AcCo2Si2 (space group Pnma)
functional: r2SCAN meta-GGA
E<sub>f</sub>: -0.49 eV atom⁻¹

LiPt<sub>2</sub>Al (space group P4/mmm), (111) face
functional: RPBE
ΔE_O (RPBE): 0.11 eV
ΔE_CO* (RPBE): -1.03 eV
RPBE adsorption energy difference ΔE_O − ΔE_CO: 1.14 eV

ordered In<sub>0.5</sub>Al<sub>0.5</sub>As (space group Pna2<sub>1</sub>)
functional: r2SCAN meta-GGA
bulk modulus K: 66 GPa

NaLi2BO3 (space group P21/m)
functional: r2SCAN meta-GGA
average volume per atom: 9.6 Å3/atom
expt.: NaLi2BO3 (P21/c): volume = 9.78 Å³/atom (diffraction)

Bi4Ti3O12 (space group I-43d)
functional: r²SCANh
theoretical E<sub>g</sub>: 4.98 eV
expt.: Bi4Ti3O12 (phase not stated): band gap = 3.1 eV

Ca7BeV4O12 (space group P3m1)
functional: HSE06 hybrid DFT
average volume per atom: 12.0 Å3/atom

gadolinium borate (GdBO<sub>3</sub>) (space group R-3c)
functional: r2SCAN meta-GGA
total magnetic moment per atom: 0.00 Bohr magnetons per atom
expt.: GdBO3 (C2/c): saturation moment per atom = 1.32 μB (powder, 2 K, magnetisation saturated in 9 T)

RbKNa<sub>2</sub>Bi<sub>2</sub>Si<sub>2</sub>O<sub>7</sub>(CO<sub>3</sub>)<sub>2</sub> (space group P2)
functional: r²SCAN+rVV10
total magnetic moment per atom: 0.00 Bohr magnetons per atom

CaLaCu3Si (space group Cmmm)
functional: r2SCAN meta-GGA
shear modulus μ: 24 GPa
Young's modulus: 65 GPa

post-perovskite CaPtO<sub>3</sub>
functional: r2SCAN meta-GGA
total magnetic moment per atom: 0.00 Bohr magnetons per atom

ZrCuGe (space group I4/mmm)
functional: DFT (PBEsol)
density ρ: 7.89 g/cm^3
energy above the convex hull of competing phases: -45 meV per atom
total DOS at the Fermi energy: 0.28 per eV per atom

NaLi<sub>8</sub>Sb<sub>3</sub> (space group P-3m1)
functional: optB86b-vdW
E<sub>f</sub>: -0.64 eV atom⁻¹

PbCdTeO<sub>6</sub> (space group P312)
functional: r²SCANh
theoretical minimum direct band gap: 2.45 eV
density ρ: 7.52 g/cm^3
energy above the convex hull of competing phases: 32 meV per atom

Mg<sub>2</sub>PBr (space group Pna2<sub>1</sub>)
functional: HSE06 hybrid DFT
theoretical minimum direct band gap: 2.97 eV
theoretical E<sub>g</sub> (with SOC): 2.80 eV

Ba3MgAu5 (space group Pmmn), element: Au
functional: r2SCAN meta-GGA
ΔE<sub>Q</sub>(¹⁹⁷Au): 3.46 mm/s

TiMoTe<sub>4</sub> (space group C2/m)
functional: HSE06 hybrid DFT
theoretical E<sub>g</sub>: 0.00 eV

Ga12SbP11 (space group Cm)
functional: r²SCAN+rVV10
E<sub>f</sub>: -0.46 eV atom⁻¹

BiNbO4 (space group Pnna)
functional: r2SCAN meta-GGA
density ρ: 7.24 g/cm^3
energy above the convex hull of competing phases: -38 meV per atom
cohesive energy (E<sub>coh</sub>): 5.65 eV atom⁻¹
expt.: BiNbO4 (phase not stated): density = 7.297 g/cm³ (from XRD lattice parameters)

BaCu11 (space group I41/amd)
functional: r2SCAN meta-GGA
E<sub>f</sub>: 0.04 eV atom⁻¹

Ni<sub>3</sub>Pt<sub>2</sub> (space group R-3m), (0001) face, slab: large
functional: r2SCAN meta-GGA
r2SCAN-calculated oxygen adsorption energy ΔE_O: 2.45 eV
DFT-r2SCAN OOH adsorption energy: 4.30 eV
E<sub>ads</sub>(O) − E<sub>ads</sub>(OOH) (r²SCAN): -1.85 eV

Ba<sub>2</sub>SrSc<sub>2</sub>WO<sub>9</sub> (space group P-3m1)
functional: HSE06 hybrid DFT
total magnetic moment per atom: 0.00 Bohr magnetons per atom

MoSi<sub>2</sub>O<sub>7</sub> (space group Cc)
functional: r2SCAN meta-GGA
density ρ: 2.99 g/cm^3
energy above the convex hull of competing phases: 38 meV per atom
cohesive energy (E<sub>coh</sub>): 6.09 eV atom⁻¹

Si<sub>24</sub>O<sub>48</sub>(O<sub>2</sub>) (space group P4/mmm)
functional: r2SCAN meta-GGA
remark: the magnetic order is undecided
total magnetic moment per atom: 0.01 Bohr magnetons per atom

Hf<sub>2</sub>Ni<sub>2</sub>AlSb (space group I-42d), (100) face, no spin
functional: r2SCAN meta-GGA
specific surface energy: 2.05 J/m^2